{"compound": "trigonal HfSi2N4", "space_group": "P-3m1", "method": "r2SCAN+rVV10", "formation energy from the elements [eV/atom]": -1.34}
{"compound": "monoclinic Ta4Ag", "space_group": "C2/m", "method": "r2SCAN", "V/N [Å³/atom]": 17.9}
{"compound": "rhombohedral Ca6C32F7", "space_group": "R3", "method": "r2SCAN", "magnetization M [μB per atom]": 0.00}
{"compound": "monoclinic Na5Mg10In4GaTe20", "space_group": "P21", "system": "(1 0 2) surface plane", "method": "r2SCAN+rVV10", "γ_surf [J/m²]": 0.36}
{"compound": "tetragonal RbPtGa6", "space_group": "P4/mmm", "system": "(1 0 0) surface plane", "method": "r2SCAN", "γ_surf [J/m²]": 0.62}
{"compound": "trigonal GeSb4Se4", "space_group": "P-3m1", "method": "r2SCAN+D4", "mass per unit volume [g/cm³]": 5.87, "energy relative to the most stable decomposition products [meV/atom]": 39, "N(EF) [per eV per atom]": 0.01}
{"compound": "triclinic HgTa2S4", "space_group": "P1", "method": "HSE06", "calculated E_gap [eV]": 0.00}
{"compound": "trigonal Nb3GaSi5", "space_group": "P3121", "system": "(0001) surface plane", "method": "r2SCAN", "γ_surf [J/m²]": 2.26}
{"compound": "orthorhombic CsGdI4", "space_group": "Pbcm", "method": "r2SCAN", "formation energy from the elements [eV/atom]": -1.67}
{"compound": "Cu2B2SeS3", "space_group": "C2", "method": "r2SCAN", "V/N [Å³/atom]": 14.7}
{"compound": "ErPdCu4", "space_group": "F-43m", "method": "r2SCAN", "remark": "4f moments left out", "magnetization M [μB per atom]": 0.00}
{"compound": "triclinic Li2Cu2Mg2PH4Br9", "space_group": "P1", "method": "r2SCAN+U, scaled to measurement", "Mn²⁺ emission energy (r2SCAN+U) [eV]": 2.35}
{"compound": "TeO3", "space_group": "P21/m", "method": "HSE06", "calculated smallest direct gap [eV]": 2.80, "calculated band-gap energy (incl. SOC) [eV]": 2.80, "mass per unit volume [g/cm³]": 5.89, "energy relative to the most stable decomposition products [meV/atom]": 17, "expt.": "TeO3 (VF3-type rhombohedral (phase I, beta-TeO3), R-3c): band gap = 3.25 eV (powder); TeO3 (α): density = 5.08 g/cm³"}
{"compound": "Ca6Ga2O", "space_group": "P21/c", "method": "r2SCAN", "mass per unit volume [g/cm³]": 2.77, "energy relative to the most stable decomposition products [meV/atom]": 63, "cohesive energy [eV/atom]": 3.27, "N(EF) [per eV per atom]": 0.45}
{"compound": "orthorhombic ZnBe4O5", "space_group": "Imm2", "method": "r2SCAN", "formation energy from the elements [eV/atom]": -2.64}
{"compound": "orthorhombic Rb2TiO3", "space_group": "Cmcm", "method": "r2SCAN", "rigidity modulus [GPa]": 28, "E [GPa]": 71}